Computed values

PBEsol+DMFT run on MnRb2Br4 (Fmmm, orthorhombic), +1% [001] uniaxial strain finished: calculated Eg = 3.67 eV
MS-B86bl run on Zr2Hf3N4 (C2/m, monoclinic), 7.5 GPa finished: calculated Eg = 0.00 eV
DFT-r2SCAN run on Bi2Cd6Ti15As (Fmmm, orthorhombic) finished: calculated Eg = 0.00 eV
r²SCAN+rVV10 run on Pb2SeTe (Fd-3m, cubic) finished: calculated Eg = 0.85 eV; vs experiment: PbSe0.5Te0.5 (alloy, Fm-3m): band gap 0.3 eV (300 K, optical gap)
DFT-HSE06 run on ZnSiPAs (Cc) finished: calculated Eg = 1.86 eV
rev-vdW-DF2 run on gallium(II) sulfide (R-3m, rhombohedral), (10-10) in-plane biaxial strain of -2% finished: calculated Eg = 1.37 eV; vs experiment: GaS (3-layer polytype, R-3m): band gap 2.55 eV (film, room-temperature photoluminescence)
DFT-HSE06 run on SbGa3N2As2 (Cm, monoclinic), 3 GPa finished: calculated Eg = 0.00 eV
DFT-PBEsol run on VUC2 (Pnma, orthorhombic), +2.25% strain along the [001] axis, no transverse cell relaxation finished: calculated Eg = 0.00 eV
DFT (LDA) run on Cd3N2 (C2/m) finished: calculated Eg = 0.00 eV
WC run on Sn4InAu (I-4m2, tetragonal) finished: calculated Eg = 0.00 eV
HSE06+D3(BJ) run on UO2Br (Cmcm, orthorhombic), +0.8% [100] uniaxial strain finished: calculated Eg = 2.38 eV
DFT-HSE06 run on C15Bi2O15W3 (P-1, triclinic), 1 GPa finished: calculated Eg = 2.65 eV
DFT-HSE06 run on HfZrSr2O6 (Fm-3m, cubic), in the unit cell of Sr2ZrTiO6 finished: calculated Eg = 5.27 eV
DFT-HSE06 run on TiZrMg2O6 (R3, rhombohedral), (11-20) in-plane biaxial strain of +1% finished: calculated Eg = 5.28 eV
HSE03 run on AlYLaMg (P4/nmm, tetragonal) finished: calculated Eg = 0.00 eV
DFT-r2SCAN run on Sn2Nb (Fddd, orthorhombic), (001) in-plane biaxial strain of -0.8% finished: calculated Eg = 0.00 eV; vs experiment: unstrained Sn2Nb (Fddd): band gap 0 eV (a metal, no gap)
rev-vdW-DF2 run on C10H10AuN2Se8 (P-1), on the lattice of C10H10AuN2S8 finished: calculated Eg = 0.00 eV
GW (G0W0 from HSE06) run on CrGe2F6 (P-1, triclinic) finished: calculated Eg = 4.95 eV
DFT-HSE06 run on Ti2Se3 (R-3m, rhombohedral), +2% strain along the [11-20] axis, no transverse cell relaxation finished: calculated Eg = 0.00 eV
DFT (LDA) run on Al2LuYO6 (P-3m1, trigonal), +2% [1-100] uniaxial strain finished: calculated Eg = 3.44 eV
WC run on Al3GaMn4 (Pmmm, orthorhombic), NSP calculation finished: calculated Eg = 0.00 eV
DFT-PBEsol run on Hf2B3C (Imm2) finished: calculated Eg = 0.00 eV
DFT-r2SCAN run on AgPS (Pnma, orthorhombic) finished: calculated Eg = 0.38 eV
HSE06+D3 run on C12H14Cl2N2O8 (P-1), at 4.5 GPa finished: calculated Eg = 4.70 eV